DFT results

palladium silicide [#194], 20 GPa | r²SCAN (remark: doubtful) | lattice constant c: 5.354 Å
NbMoS4 [#187] | rev-vdW-DF2 | volume: 18.5 Å³ per atom
GaAl11 [#38] | PBE+D3 | density of states within about 0.4 eV of the Fermi level: 0.388 states/eV per atom
CaZn2P2 [P-3m1], +1.5% biaxial strain in the (11-20) plane | GLLB-SC | hole mass (harmonic mean over directions): 0.259 m_e
cupric oxide [#129] | r²SCAN | density of states within about 0.4 eV of the Fermi level: 0.464 states/eV per atom
Na9Ga4 [#63] | PET-OMat-S (machine-learned potential) (remark: without LO-TO splitting) | highest zone-center phonon frequency: 187 cm⁻¹
CdSnO3 [R32], on the lattice of ZnSnO3 | HSE06@PBE | computed band gap: 2.63 eV [experimental value: unstrained CdSnO3 (Pnma): band gap = 3.0 eV (powder)]
HfZrTaN3 [P-3m1] | MACE-MPA-0 (machine-learned potential) | volume: 11.6 Å³ per atom
ordered Hf0.5Zr0.5 [#187], 4.5 GPa | r2SCAN+SOC | computed band gap: 0.00 eV
FeCo4 [#139] | LDA | net magnetic moment: 1.72 μB per atom [experimental value: Fe0.2Co0.8 (alloy): saturation moment per atom = 1.95 μB]
K2Bi4S7 [#15] | PET-OMAD-S (machine-learned potential) (remark: without LO-TO splitting) | highest zone-center phonon frequency: 311 cm⁻¹
WTiAl10 [#149], uniaxial strain ∥ [0001]: -1% | PBE (remark: doubtful) | density of states within about 0.4 eV of the Fermi level: 0.469 states/eV per atom